DFT results

Crystal & Symmetry & Case & Functional & Remark & Result & observed \\
\hline
orthorhombic SnGeO4 & #65 & O-site S (next to 2 Ge and 1 Sn), site fraction 1/16 & MACE-MPA-0+D3(BJ) (machine-learned potential) & - & substitution energy 3.62 eV & - \\
cubic IrRhZnAl intermetallic & #215 & - & r2SCAN & - & lattice constant a 5.974 Å; density 12.07 g/cm³; mean distance to the nearest neighbour 2.574 Å; mean distance from Al to its 8 nearest neighbours 2.575 Å & - \\
hexagonal Ca3Ag3As2Sb & #189 & - & PBEsol & - & bulk modulus 67 GPa & - \\
Sr2SnS3 & C2/c & (001) surface, 11.9 Å film & HSE06 & - & computed smallest direct gap 2.644 eV & - \\
monoclinic Zr2Ti3Ni2 intermetallic & #12 & Ni-site Au, site fraction 1/8 & HSE06 & doubtful: it includes the strain energy of another functional's geometry & substitution energy 0.14 eV & - \\
monoclinic In3AlP3As & #8 & neutral In-on-P antisite defect (site 1 of 2), 32-atom host supercell, chemical potentials taken from the elemental phases & r2SCAN & - & formation energy 3.01 eV & - \\
monoclinic Pd3Ag2Sn intermetallic & #10 & (001) slab, film thickness 13.9 Å & PBEsol & - & computed band gap 0.00 eV & - \\
SrPd4Si4 & I4/m & - & HISS & - & computed band gap 0.00 eV & - \\
monoclinic zirconium titanium tin selenide (ZrTiSn2Se8) & #3 & - & HSE03 & - & computed band gap 0.45 eV & - \\
rhombohedral Mn3Ga4 intermetallic & #166 & neutral vacant Mn site (14-fold site), 28-atom simulation cell & r2SCAN & - & density of states within about 0.4 eV of the Fermi level 0.511 states/eV per atom; spin polarisation near the Fermi level -29.09 %; net spin moment of the cell 35.55 μB; largest spin moment on one atom 3.562 μB & - \\
tetragonal RhCo2 intermetallic & #129 & (101) slab, film thickness 10.0 Å & PBEsol & - & density of states within about 0.2 eV of the Fermi level 1.405 states/eV per atom; spin polarisation near the Fermi level -32.47 %; largest spin moment on one atom 1.881 μB & - \\
triclinic scandium zirconium nitride (ScZr4N) & #2 & neutral interstitial Zr, 36-atom simulation cell & r2SCAN & - & density of states within about 0.4 eV of the Fermi level 0.840 states/eV per atom & - \\
monoclinic In4Se5S3 & #8 & - & HSE06+D3(BJ) & - & computed band gap 0.99 eV & - \\
tetragonal PuOF & #129 & - & LDA+U & - & largest spin moment on one atom 4.315 μB & - \\
monoclinic hafnium tin oxide (HfSn3O8) & #8 & Sn-site Nb (site 1 of 3), site fraction 1/9 & r2SCAN & - & lattice constant a 15.22 Å; lattice constant b 3.209 Å; lattice constant c 10.69 Å; mean distance from the doped site to its 6 nearest neighbours 2.038 Å; change in volume per atom 0.728 % & - \\
orthorhombic tantalum oxide (Ta2O5) & #59 & Ta-site Ce, doped with 12.5% cerium & SCAN+rVV10 & doubtful: the moment doesn't fit the electron count, so bands are partly filled on this k-mesh & computed widest gap near the Fermi level 1.431 eV; computed gap between filled and empty levels 0.000 eV & undoped Ta2O5 (Amm2): band gap 4.0 eV (powder, diffuse reflectance) \\
hexagonal GdPdAl intermetallic & #189 & (10-10) slab, film thickness 6.2 Å & PBEsol+DMFT & - & largest lasting moment of a d shell in the paramagnet 0.000 μB; largest instantaneous moment of a d shell 0.732 μB; mass enhancement of the quasiparticles 1.002 & - \\
tetragonal W8Ru intermetallic & #139 & - & PBEsol & - & lowest optical phonon at the zone centre (negative if imaginary) 101.1 cm⁻¹ & - \\
monoclinic W3Mo2S5Se5 & #8 & free-standing 2D crystal, 2L & optB88-vdW & doubtful & electron affinity 4.18 eV & - \\
Co3Si & Cmcm & (010) surface, 3.7 Å film & BEEF-vdW & doubtful: it includes the strain energy of another functional's geometry & surface energy 2.40 J/m2 & - \\
MnPdNiGa & I-4m2 & - & PBEsol & - & density of states within about 0.2 eV of the Fermi level 0.336 states/eV per atom; mean Fermi velocity 5.158 10⁵ m/s; spin polarisation near the Fermi level 11.26 %; shear modulus (Hill average) 62.56 GPa; Young's modulus (Hill average) 167.7 GPa; elastic constant C11 215.7 GPa & - \\
monoclinic NbPt2Pd6 intermetallic & #12 & - & PBEsol & - & formation energy -0.33 eV/atom & - \\
α-Ta2C & P-3m1 & Ge substituting for C, 1 in 9 & rev-vdW-DF2 & - & density of states within about 0.4 eV of the Fermi level 0.347 states/eV per atom & - \\
(100)-oriented triclinic Ni2SeTe2 surface & #2 & film thickness 10.9 Å & HSE06 & doubtful: it includes the strain energy of another functional's geometry & surface energy 0.16 J/m2 & - \\